Crystal; Symmetry; System; Functional; Calculated band gap [eV]; observed
Sc4Pd4SnPb; P4/m; -; hybrid DFT (HSE06); 0.0; -
Ca2FeMoO6; P21/c; (010) surface, 5.5 Å film; PBEsol+DMFT; 0.3; -
RuNi2Cu2Al5; -; (110) film, about 8 Å thick (on the ordered crystal's own axes); hybrid DFT (HSE06); 0.0; -
lithium metagermanate; Imm2; -; SG4; 2.9; Li2GeO3 (Cmc21): optical gap = 6.0 eV